| Crystal | Symmetry | Functional | Remark | Result | experiment |
|---|---|---|---|---|---|
| MnPt2B | R3m, No. 160 | r²SCAN | - | largest atomic moment 4.12 μB; magnetisation 0.00 T; size of the spin polarisation at Fermi level 0.00 %; lead of parallel spins over the best other order -41 meV per magnetic atom | - |
| Ba2AgC | Pbam, No. 55 | r²SCAN | the magnetic order is undecided | largest atomic moment 0.04 μB; magnetisation 0.04 T; size of the spin polarisation at Fermi level 19 % | - |
| Cu2MnHfS4 | R-3m | r²SCAN+rVV10 | the magnetic order is undecided | largest atomic moment 4.32 μB; magnetisation 0.40 T; size of the spin polarisation at Fermi level 20 %; lead of parallel spins over the best other order 0.0 meV per magnetic atom | - |
| Zn3NiS5 | Pmn21, No. 31 | r²SCAN+rVV10 | - | largest atomic moment 1.23 μB; magnetisation 0.00 T; size of the spin polarisation at Fermi level 0.00 %; lead of parallel spins over the best other order -26 meV per magnetic atom | - |
| CoCrZrO5 | P4/nmm | r²SCAN+U | - | largest atomic moment 2.71 μB; magnetisation 0.00 T; lead of parallel spins over the best other order -257 meV per magnetic atom | - |
| ZnNi2ZrO5 | P21/c, No. 14 | r²SCAN+U | - | largest atomic moment 1.68 μB; magnetisation 0.00 T; lead of parallel spins over the best other order -79 meV per magnetic atom | - |
| Ca5VP4 | P21/m, No. 11 | r²SCAN | - | largest atomic moment 0.96 μB; magnetisation 0.00 T; size of the spin polarisation at Fermi level 0.00 %; lead of parallel spins over the best other order -16.9 meV per magnetic atom | - |
| Ni2Se3 | P63/mmc, No. 194 | r²SCAN+rVV10 | the magnetic order is undecided | largest atomic moment 0.27 μB; magnetisation 0.00 T; size of the spin polarisation at Fermi level 0.00 %; lead of parallel spins over the best other order -0.8 meV per magnetic atom | - |
| Nb2VN3 | P-62m, No. 189 | r²SCAN | - | largest atomic moment 0.39 μB; magnetisation 0.00 T; size of the spin polarisation at Fermi level 0.00 %; lead of parallel spins over the best other order -7.7 meV per magnetic atom | - |
| CuZn2O3 | Pm, No. 6 | r²SCAN | - | largest atomic moment 0.60 μB; magnetisation 0.00 T; lead of parallel spins over the best other order -58 meV per magnetic atom | - |
| Ni2Pd3 | I4/mmm, No. 139 | r²SCAN | - | largest atomic moment 1.03 μB; magnetisation 0.51 T; size of the spin polarisation at Fermi level 77 %; lead of parallel spins over the best other order 9.7 meV per magnetic atom | - |
| Ga2RuO5 | R-3m, No. 166 | r²SCAN | the magnetic order is undecided | largest atomic moment 1.11 μB; magnetisation 0.00 T; size of the spin polarisation at Fermi level 0.00 % | - |
| Bi2WO7 | Pca21, No. 29 | r²SCAN+rVV10 | - | largest atomic moment 0.58 μB; magnetisation 0.00 T; lead of parallel spins over the best other order -7 meV per magnetic atom | - |
| Ho3Mn6Fe7B2 | P6/mmm, No. 191 | r²SCAN | 4f moments left out; the magnetic order is undecided | largest atomic moment 2.90 μB; magnetisation 1.55 T; size of the spin polarisation at Fermi level 55 %; lead of parallel spins over the best other order 1 meV per magnetic atom | - |
| manganese(IV) oxide | Pbcn, No. 60 | r²SCAN+U | - | largest atomic moment 2.56 μB; magnetisation 0.00 T; lead of parallel spins over the best other order -20 meV per magnetic atom | MnO2 (rutile, P42/mnm): ordered moment 2.34 μB (for Mn, neutron scattering) |
| AcCoO3 | Pm-3m, No. 221 | r²SCAN+U | - | largest atomic moment 2.03 μB; magnetisation 0.39 T; size of the spin polarisation at Fermi level 100 %; lead of parallel spins over the best other order 46 meV per magnetic atom | - |